{"compound": "CuAlCr4S8", "space_group": "F-43m", "system": "-1.5% biaxial strain in the (001) plane", "method": "DFT-PBEsol", "largest spin moment on one atom [μB]": 3.023, "expt.": "unstrained CuAlCr4S8 (F-43m): ordered moment 2.2 μB (for Cr, 2 K, powder neutron diffraction)"}